DFT results

compound & space group & case & theory & remark & highest zone-center phonon frequency [cm-1] & measured \\
\hline
wurtzite aluminum arsenide & - & - & DFT (PBEsol) & without LO-TO splitting & 357 & AlAs (zinc blende, F-43m): highest zone-centre phonon 363 cm⁻¹ (Raman) \\
cubic CaMoO$_{3}$ & - & at 6 GPa & PET-OMAD-S (machine-learned potential) & without LO-TO splitting & 736 & - \\
wurtzite boron nitride & - & -2.25% biaxial strain in the (0001) plane & DFT (PBEsol) & without LO-TO splitting & 1147 & unstrained BN (hexagonal, P63/mmc): highest zone-centre phonon 1370 cm⁻¹ (Lorentz oscillator parameters from literature infrared data) \\
InGaAsSb & P3m1 & - & DFT (r2SCAN) & without LO-TO splitting & 239 & - \\
magnesium iodide & - & 2D sheet & DFT (PBEsol) & without LO-TO splitting & 291 & - \\
Pb2SbBr & P3m1 & - & PET-MAD-S 1.6 (machine-learned potential) & without LO-TO splitting & 126 & - \\
cesium silver indium arsenide (CsAg$_{2}$In$_{2}$As$_{3}$) & P$\bar{4}$m2, tetragonal & - & SevenNet-0 (machine-learned potential) & without LO-TO splitting & 166 & - \\
L12 Fe$_{3}$Pt & Pm$\bar{3}$m, cubic & at 12 GPa & DFT (PBEsol) & without LO-TO splitting & 310 & - \\
AgSbSSe & R3m, rhombohedral & - & MACE-MPA-0 (machine-learned potential) & without LO-TO splitting & 340 & - \\
rock-salt hafnium carbide & - & +0.5% uniaxial strain along [001] & AM05 & doubtful: the differences between the cells may be largely numerical noise or rounding; without LO-TO splitting & 465 & - \\
cubic zirconium nitride & - & +2.4% biaxial strain in the (001) plane & DFT (PBEsol) & without LO-TO splitting & 516 & - \\
tantalum niobium carbide (Ta$_{2}$Nb$_{3}$C$_{5}$) & Immm, orthorhombic & - & MACE-MPA-0 (machine-learned potential) & without LO-TO splitting & 620 & - \\
GaBP2 & P-4m2 & - & DFT (PBEsol) & without LO-TO splitting & 675 & - \\
titanium vanadium nitride (TiV$_{2}$N$_{3}$) & I4/mmm, tetragonal & - & PET-MAD-S 1.6 (machine-learned potential) & without LO-TO splitting & 582 & - \\
germanium & Ia$\bar{3}$, cubic & at 3 GPa & SevenNet-0 (machine-learned potential) & without LO-TO splitting & 206 & Ge (Fd-3m) at ambient pressure: highest zone-centre phonon 301 cm⁻¹ (Raman spectroscopy) \\
Cd5HgS6 & P3m1 & on the lattice of Cd5HgSe6 & DFT (PBEsol) & without LO-TO splitting & 244 & - \\
zirconium tungsten aluminum carbide (Zr$_{3}$W$_{3}$Al$_{2}$C$_{4}$) & P$\bar{3}$m1, trigonal & - & DFT (PBE) & without LO-TO splitting & 642 & - \\
cesium lithium antimonide (CsLi$_{2}$Sb) & Fm$\bar{3}$m, cubic & - & DFT (r2SCAN) & doubtful; without LO-TO splitting & 188 & - \\
CaZn2P2 & P-3m1 & - & MACE-MPA-0+D3(BJ) (machine-learned potential) & without LO-TO splitting & 301 & - \\
WSSe & - & sheet, +3% uniaxial strain in its plane, at right angles to a shortest lattice vector & PET-OMat-S (machine-learned potential) & without LO-TO splitting & 394 & - \\
TaSbS5 & I4mm & - & SevenNet-l3i5 (machine-learned potential) & without LO-TO splitting & 424 & - \\
wurtzite indium nitride & P6$_{3}$mc, hexagonal & +1.2% biaxial strain in the (0001) plane & DFT (PBEsol) & without LO-TO splitting & 539 & InN (F-43m): highest zone-centre phonon 457 cm⁻¹ (film, Raman scattering) \\
strontium hafnate & R3m, rhombohedral & on the lattice of SrTiO3 & DFT (PBEsol) & without LO-TO splitting & 821 & - \\
GeSi$_{3}$ & P$\bar{6}$m2, hexagonal & +0.75% biaxial strain in the (11-20) plane & DFT (PBEsol) & without LO-TO splitting & 487 & Si0.75Ge0.25 (diamond-type random alloy, Fd-3m): highest zone-centre phonon 502 cm⁻¹ (film, 300 K, Raman scattering) \\